First-principles data

Within PBE+U, K2LiNiF6 (Fm-3m) is found to have a lattice constant a of 8.058 Å.
FeCoIn (P63/mmc) was studied in r²SCAN, where its energy of formation equals 0.2 eV/atom.
Ti2STe3 (Pm) was studied in rev-vdW-DF2, where its volume equals 25 Å³/atom.
C10H6O6 (C2/c) (under 4.5 GPa pressure) was studied in r²SCAN+D3(BJ), where its lattice constant a equals 12.11 Å, its lattice constant b equals 6.334 Å, its lattice constant c equals 9.632 Å, its density equals 2.027 g/cm³, its mean distance to the nearest neighbour equals 1.172 Å and its shortest distance from O to its first shell of neighbours equals 1.019 Å. In experiments on C10H6O6 (C2/c), a = 13.226, b = 6.747, c = 10.358 Å (296 K, X-ray diffraction, on the paper's own axes).
Within GGA-PBEsol, Ta3C (Cmcm) is found to have a reflectance at 589 nm of 52.76 % and a refractive index at 193 nm of 2.152.
Within r²SCAN, MgLaNi4 (F-43m) is found to have a volume of 15 Å³/atom.
Ce2AsCl2I (P4mm) was studied in optB86b-vdW (remark: doubtful: it includes the strain energy of another functional's geometry), where its energy of formation equals -1.7 eV/atom.
Within r²SCAN, Pb5SnS3Te3 (P3m1) (-1.2% uniaxial strain parallel to [0001]) is found to have an energy relative to the unstrained cell of 0.642 meV/atom and a uniaxial stress, positive in tension of -0.554 GPa.
CuCoCl3Br (P1) was studied in HSE (remark: doubtful), where its largest spin moment on one atom equals 2.576 μB.
Within HSE, RhIn3 (Cmcm) (remark: doubtful: it includes the strain energy of another functional's geometry) is found to have an energy of formation of -0.4 eV/atom.
Sr4Au3Sb (I4/mmm) (-1% isotropic strain within the (001) plane) was studied in r²SCAN, where its density of states within about 0.2 eV of the Fermi level equals 0.548 states/eV per atom, its energy relative to the unstrained cell equals 1.391 meV/atom and its mean in-plane stress, positive in tension equals -0.795 GPa.
Within SCAN, Y2AuMg (Fm-3m) is found to have a density of states within about 0.2 eV of the Fermi level of 0.690 states/eV per atom and a mean Fermi velocity of 4.134 10⁵ m/s.